{"formula": "Sc4Se3S", "sg": "Pm-3m", "case": "no spin", "xc": "r²SCAN+rVV10", "density [g cm⁻³]": 4.78, "atomization energy per atom [eV/atom]": 5.40, "D(E_F) [per eV per atom]": 0.571}
{"formula": "Fe3Co5", "sg": "P4/mmm", "xc": "DFT (r2SCAN)", "E_form [eV/atom]": -0.16}
{"formula": "Rb2Pb2Se3", "sg": "P21/c", "xc": "DD-RSH-CAM with spin-orbit coupling", "calculated energy band gap [eV]": 1.84}
{"formula": "BaSO4", "sg": "Pnma", "xc": "DFT (r2SCAN)", "elongation of the equilibrium morphology": 1.089, "Wulff shape flatness": 1.11, "Wulff area fraction of the main facet family [%]": 51, "⟨γ⟩_Wulff [J/m²]": 0.43, "formation energy E_f of 5 nm NPs [eV/atom]": -2.398, "ECS sphericity": 0.87}
{"formula": "RaNb2O6", "sg": "Pbam", "xc": "DFT (r2SCAN)", "density [g cm⁻³]": 6.57, "decomposition energy ΔE_d (compound minus competing phases) [meV per atom]": 5, "atomization energy per atom [eV/atom]": 6.57}
{"formula": "Mg2InSbN4", "sg": "Pmn21", "case": "O atom occupying a N lattice site (O_N)", "xc": "a hydrogen-like model (on r²SCAN's band mass)", "remark": "a hydrogen-like estimate", "donor transition level below the conduction band minimum [eV]": 0.03, "deepest defect level measured from the nearest band edge [eV]": 0.03}
{"formula": "LaMgAl4", "sg": "F-43m", "xc": "DFT (r2SCAN)", "total magnetic moment per atom [μ_B/atom]": 0.00}
{"formula": "Ni3Pt4Ga(116) surface", "sg": "I4/mmm", "xc": "DFT (r2SCAN)", "surface energy γ [J/m²]": 1.83}
{"formula": "ZnGa10O16", "sg": "R3m", "xc": "DFT (r2SCAN)", "density [g cm⁻³]": 6.01, "decomposition energy ΔE_d (compound minus competing phases) [meV per atom]": 22, "atomization energy per atom [eV/atom]": 4.79}
{"formula": "Hf3TaFe8", "sg": "P3m1", "xc": "DFT (r2SCAN)", "calculated energy band gap [eV]": 0.00}
{"formula": "CaYCuSe3", "sg": "Cmcm", "xc": "DFT (r2SCAN)", "cell volume per atom [Å³ per atom]": 23.3}
{"formula": "TlAg7Zn16Ga8S32", "sg": "I-42m", "xc": "r²SCANh", "E_form [eV/atom]": -0.82}
{"formula": "Lu2TiO5", "sg": "Cmcm", "xc": "hybrid DFT (HSE06)", "calculated energy band gap [eV]": 4.87}
{"formula": "Cs3MnCl5", "sg": "I4/mcm", "xc": "r²SCAN+U+rVV10", "cell volume per atom [Å³ per atom]": 33.8}
{"formula": "Y4CO3", "sg": "P2/c", "xc": "DFT (r2SCAN)", "bulk modulus [GPa]": 149}
{"formula": "Ta2Mo2C3", "sg": "C2/m", "xc": "DFT-PBEsol", "E_form [eV/atom]": -0.44}
{"formula": "3R-AgNiO2", "xc": "DFT (r2SCAN)", "density [g cm⁻³]": 7.29, "decomposition energy ΔE_d (compound minus competing phases) [meV per atom]": -43, "atomization energy per atom [eV/atom]": 4.11, "D(E_F) [per eV per atom]": 0.41}
{"formula": "Ba2LaNbO6", "sg": "C2/m", "xc": "DFT (r2SCAN)", "density [g cm⁻³]": 6.18, "atomization energy per atom [eV/atom]": 6.44}
{"formula": "Mg2TeSe", "sg": "R3m", "case": "interstitial Ag", "xc": "the study of a defect in DD-RSH-CAM (with r²SCAN+rVV10's lattice and size correction)", "DD-RSH-CAM donor ionization energy [eV]": 0.28, "DD-RSH-CAM acceptor transition level of the defect relative to the valence band maximum [eV]": 3.13, "deepest defect level from the nearest band edge (DD-RSH-CAM) [eV]": 0.28}
{"formula": "ZnBe3Te4", "sg": "P-43m", "case": "Bi atom occupying a Zn lattice site (Bi_Zn)", "xc": "the study of a defect in HSE06 (with r²SCAN's lattice and size correction)", "depth of the defect donor level from the conduction band edge (HSE06 hybrid functional) [eV]": 0.96, "HSE06 defect acceptor level above the VBM [eV]": 2.10, "min(E_T − E_V, E_C − E_T) for the deepest defect level in HSE06 [eV]": 0.96}
{"formula": "GeV2O6", "sg": "P-1", "xc": "hybrid DFT (HSE06)", "cell volume per atom [Å³ per atom]": 10.3}
{"formula": "LiMnVO4", "sg": "Cmcm", "xc": "r²SCAN+U", "calculated smallest valence-to-conduction band separation at the same k-point [eV]": 2.58}
{"formula": "Mg2InPN4", "sg": "Pc", "case": "start: r²SCAN", "xc": "GW (G0W0@r²SCAN)", "calculated energy band gap [eV]": 3.99}
{"formula": "CsAuSe2", "sg": "P4/mbm", "xc": "DFT (r2SCAN)", "bulk modulus [GPa]": 22}
{"formula": "Zr6PdPb2", "sg": "P-62m", "xc": "DFT (r2SCAN)", "E_surf for the lowest-energy termination of the most easily formed face [J/m²]": 1.31, "WF of the most easily formed facet in its most stable termination [eV]": 4.16}
{"formula": "hexagonal perovskite Ba5Nb4O15", "lab value": "smallest direct gap 3.9 eV (powder, diffuse reflectance)", "xc": "hybrid DFT (HSE06)", "calculated smallest valence-to-conduction band separation at the same k-point [eV]": 4.15}
{"formula": "AgNb2Se4", "sg": "P3m1", "xc": "r²SCAN+rVV10", "interlayer sliding barrier [meV/Å²]": 2.78, "energy barrier for interlayer sliding at the more resistant gap if two exist [meV/Å²]": 2.78}
{"formula": "Fe2Si3", "sg": "P-3m1", "xc": "DFT-PBEsol", "E_form [eV/atom]": -0.50}
{"formula": "ordered In0.5Al0.5N", "sg": "Pmc21", "case": "Be atom occupying an Al lattice site (Be_Al)", "xc": "r²SCAN, against HSE06's band edges", "deepest defect level measured from the nearest band edge [eV]": 0.90, "depth of the impurity acceptor level above the top of the valence band [eV]": 0.90}
{"formula": "Ag6Mo10O33", "sg": "P-1", "xc": "hybrid DFT (HSE06)", "calculated energy band gap [eV]": 3.12}
{"formula": "Gd3Ni6Si2", "sg": "Im-3m", "xc": "DFT (r2SCAN)", "cell volume per atom [Å³ per atom]": 15.3}
{"formula": "InGa3Sb4", "sg": "P-43m", "xc": "r²SCAN+rVV10", "bulk modulus [GPa]": 53}